According to DFT-PBEsol, orthorhombic CaYPt2 (Amm2) has a mean atomic volume of 22 Å³/atom.

At the DFT (r2SCAN) level, Sc4HfTi3Ir6 (Cm) shows a mean atomic volume of 18 Å³/atom.

According to rev-vdW-DF2, monoclinic ordered W0.5Mo0.5S2 (Cm) has a mean atomic volume of 18 Å³/atom.

According to WC, cubic Ba3MgO (Pm-3m) has a mean atomic volume of 34 Å³/atom.

According to r²SCAN+rVV10, monoclinic NiPtO4 (P2/m) has a mean atomic volume of 11 Å³/atom.

According to r²SCAN-L, CsCl-type PdIn has a mean atomic volume of 18 Å³/atom.

At the EAM (force field) level, rhombohedral Co3Ag3Cu (R3m) shows a mean atomic volume of 14 Å³/atom.

At the DFT-PBEsol level, monoclinic RhCu5 (Pm) shows a mean atomic volume of 12 Å³/atom.

At the DFT-PBEsol level, hexagonal SrRu2O6 (P6_3/mcm) shows a mean atomic volume of 14 Å³/atom.

At the DFT (r2SCAN) level, Hf6ZrTi2 (P6/mmm) shows a mean atomic volume of 21 Å³/atom.

According to DFT (r2SCAN), tetragonal La2PdN2 (I4/mmm) has a mean atomic volume of 18 Å³/atom.

According to PET-MAD-S 1.6+D3(BJ) (machine-learned potential), hexagonal ZrPtSi (P-62m) has a mean atomic volume of 16 Å³/atom. Experimentally, ZrPtSi (Pnma) has a volume of 16.17 Å³/atom (295 K, diffraction).